First-principles data

Within r2SCAN meta-GGA, IrCu2Al4 (Cmmm) (3 GPa) is found to have an a-axis length of 6.045 Å, a cell parameter along the b axis of 8.044 Å, a c-axis length of 4.047 Å, a calculated density of 7.211 g cm⁻³, an average nearest-neighbor distance of 2.511 Å and a shortest Cu–X distance (X in the first shell) of 2.508 Å.
Cu4LiAl (C2/m) was studied in r2SCAN meta-GGA, where its a-axis length equals 8.157 Å, its cell parameter along the b axis equals 3.565 Å, its c-axis length equals 5.245 Å, its calculated density equals 6.621 g cm⁻³, its average nearest-neighbor distance equals 2.551 Å and its β (conventional cell) equals 108.6 degrees.
Au5Zn (P-62m) (under uniaxial strain of -1% in the [0001] direction) was studied in r2SCAN meta-GGA, where its a-axis length equals 5.004 Å, its c-axis length equals 4.707 Å, its calculated density equals 17.08 g cm⁻³, its average nearest-neighbor distance equals 2.853 Å, its shortest Au–X distance (X in the first shell) equals 2.825 Å and its largest Au–ligand distance in the first coordination shell equals 2.922 Å.
Within DFT (PBEsol), W2Fe3As (P63/mmc) (spins parallel) is found to have an a-axis length of 4.760 Å, a c-axis length of 7.525 Å, a calculated density of 13.72 g cm⁻³ and an average nearest-neighbor distance of 2.447 Å.
C4H12P10S8 (P-1) was studied in rVV10, where its a-axis length equals 5.927 Å, its cell parameter along the b axis equals 8.507 Å, its c-axis length equals 11.83 Å, its calculated density equals 1.854 g cm⁻³, its average nearest-neighbor distance equals 1.626 Å and its shortest P–X distance (X in the first shell) equals 1.411 Å.
Within r2SCAN meta-GGA, CaSc2O4 (Pnma) (at 10 GPa) is found to have an a-axis length of 9.215 Å, a cell parameter along the b axis of 3.103 Å, a c-axis length of 10.94 Å, a calculated density of 4.119 g cm⁻³, an average nearest-neighbor distance of 2.111 Å and a shortest O–X distance (X in the first shell) of 2.033 Å. When CaSc2O4 (Pnma) is measured, a = 9.65, b = 3.16, c = 11.2 Å (diffraction, on the paper's own axes). When CaSc2O4 (Pnma) at ambient pressure is measured, the density is 3.89 g/cm³.
Ta10Nb3 (P-1) (3 GPa) was studied in r2SCAN meta-GGA, where its a-axis length equals 5.453 Å, its cell parameter along the b axis equals 5.467 Å, its c-axis length equals 8.045 Å, its calculated density equals 14.97 g cm⁻³, its average nearest-neighbor distance equals 2.827 Å and its shortest Nb–X distance (X in the first shell) equals 2.806 Å.
Within r2SCAN meta-GGA, ScPt5In2 (I4/mmm) is found to have an a-axis length of 4.138 Å, a c-axis length of 15.63 Å, a calculated density of 15.51 g cm⁻³, an average nearest-neighbor distance of 2.813 Å, a shortest In–X distance (X in the first shell) of 2.802 Å and a largest In–ligand distance in the first coordination shell of 2.929 Å.
Sr2Zn4Ga3Sn (P-4m2) was studied in r2SCAN meta-GGA, where its a-axis length equals 4.398 Å, its c-axis length equals 10.95 Å, its calculated density equals 5.998 g cm⁻³, its average nearest-neighbor distance equals 2.735 Å, its shortest Sr–X distance (X in the first shell) equals 3.351 Å and its largest Sr–ligand distance in the first coordination shell equals 3.604 Å.
Within DFT (PBEsol), SnGe4S2Te3 (Cm) is found to have an a-axis length of 7.226 Å, a cell parameter along the b axis of 4.068 Å, a c-axis length of 16.60 Å, a calculated density of 5.883 g cm⁻³, an average nearest-neighbor distance of 2.686 Å and a β (conventional cell) of 97.92 degrees.
Within r2SCAN meta-GGA, MnRu3 (Pmmn) (+1.2% biaxial strain in the (001) plane) is found to have an a-axis length of 4.233 Å, a cell parameter along the b axis of 5.383 Å, a c-axis length of 4.578 Å, a calculated density of 11.40 g cm⁻³, an average nearest-neighbor distance of 2.589 Å and a shortest Mn–X distance (X in the first shell) of 2.581 Å.
V2WMoS8 (Imm2) was studied in rev-vdW-DF2, where its a-axis length equals 3.165 Å, its cell parameter along the b axis equals 24.19 Å, its c-axis length equals 5.482 Å, its calculated density equals 5.048 g cm⁻³ and its average nearest-neighbor distance equals 2.381 Å.